Simulation summary

According to RPBE, In<sub>2</sub>NP (P-6m2, #187) (remark: doubtful: it includes the strain energy of another functional's geometry) has a formation energy of 0.61 eV per atom.
At the PBE+D3(BJ) level, W3MoS8 (P-6m2) (at 6 GPa) shows a cell length a of 3.106 Å, a c of 23.06 Å, a density of 7.794 g/cm3, an average nearest-neighbour interatomic distance of 2.388 Å, a smallest first-neighbour distance of sulfur of 2.381 Å and a first-shell S bond distance (max.) of 2.390 Å.
When InAs (zinc blende, F-43m) is measured, the highest zone-centre phonon is 218.7 cm⁻¹ (300 K, micro-Raman backscattering). According to GFN1-xTB (tight binding), rock-salt InAs (Fm-3m, #225) (remark: without LO-TO splitting) has a maximum zone-center phonon frequency (no LO-TO splitting) of 208 1/cm.
At the LDA level, B2 AgCd shows a density of states within about 0.2 eV of the Fermi energy of 0.236 states/eV per atom and a mean Fermi speed of 15.02 10⁵ m/s.
At the r2SCAN+rVV10 level, ZrHf<sub>2</sub>SSe<sub>5</sub> (P3m1, #156) (+0.5% uniaxial strain parallel to [0001]) shows an atomic volume of 25.0 Å3/atom.
According to PET-MAD-S 1.6+D3(BJ) (machine-learned potential), ordered InP<sub>0.375</sub>As<sub>0.625</sub> (R3m, #160) has a C<sub>44</sub> of 22.54 GPa.
As measured, unstrained MgF2 (P42/mnm) has a volume of 10.73 Å³/atom (diffraction). According to PBE+D3, rutile MgF2 (P42/mnm) (-2.4% biaxial strain in the (001) plane) has an atomic volume of 11.1 Å3/atom.
Experimentally, Si3N4 (Fd-3m) has a band gap of 5.05 eV. At the PBEsol level, γ-Si<sub>3</sub>N<sub>4</sub> shows a theoretical lowest direct bandgap of 3.312 eV.
At the PET-MAD-S 1.6 (machine-learned potential) level, GaB<sub>3</sub>N<sub>2</sub>P<sub>2</sub> (Amm2, #38) shows a formation energy of -0.11 eV per atom.
According to rSCAN, TaW4Nb3 (Cmmm) (+4.5% shear strain between [001] and [010]) has a density of states within about 0.2 eV of the Fermi energy of 0.676 states/eV per atom.
According to PBE+U, CdCoCr<sub>4</sub>O<sub>8</sub> (F-43m, #216) has a largest on-site spin moment of 2.970 μ_B.
Experiment gives unstrained WS2 (P63/mmc) a band gap of 1.4 eV (bulk, indirect). According to LDA, WS2 (P63/mmc) (-1.5% biaxial strain in the (0001) plane) has a theoretical band gap E<sub>g</sub> of 0.86 eV.